DFT results

## indium gallium bismuth oxide In34GaBi33O in P1, (001) slab
RPBE results
adsorption energy of H by RPBE: 0.04 eV
adsorption energy of OH by RPBE: -0.36 eV
adsorption energy of H less that of OH by RPBE: 0.40 eV

## copper iron oxide CuFe5O9 in P-1
r2SCAN+U results
calculated band gap: 0.99 eV

## magnesium titanium tantalum nitride Mg4TiTaN6 in C2
r²SCAN results
formation energy: -1.24 eV/atom

## CrMnSi2 in P21, (101) surface
r2SCAN+rVV10 results
surface energy: 2.34 J/m2

## zirconium titanium zinc antimonide Zr3Ti2ZnSb3 in P6_3/mcm
r2SCAN+rVV10 results
volume: 19.6 Å³/atom

## TbNiP in P63/mmc, (10-12) surface, no spin
r²SCAN results
work function: 3.53 eV

## sodium metasilicate in Cmc2_1
r²SCAN results
volume: 12.7 Å³/atom
experimental value: volume 12.58 Å³/atom (diffraction)

## TiSn3Ge4O12 in P-1, neutral Ti vacancy (V_Ti), Ti-rich regime
r²SCAN results
formation energy: 9.83 eV

## gadolinium titanium oxide Gd15TiO24 in R-3
r²SCAN results
formation energy: -3.67 eV/atom

## Sr3ZrGe2O9 in P-3m1
r²SCAN results
bulk modulus: 180 GPa

## MnCo6Ni6B in R-3, (13-41) surface
r²SCAN results
surface energy: 2.15 J/m2

## tungsten technetium arsenide W5TcAs12 in P-1
r²SCAN results
energy above competing phases: 36 meV/atom
states at Fermi level: 0.35 per eV per atom

## GdFeSb17As5S36 in P1
r2SCAN+rVV10 results
shear modulus: 15 GPa
Young's modulus: 37 GPa

## lithium zirconium nitride Li23Zr12N23 in R3
r²SCAN results
bulk modulus: 137 GPa

## Bi2OS2 in P4/nmm
the study of doping limits (r2SCAN+rVV10, against HSE06's band edges) results
n-type doping limit below the conduction-band bottom: -0.06 eV
p-type doping limit above the valence-band top: 0.48 eV

## CdZn7Se8 in F-43m
HSE results
calculated band gap: 2.15 eV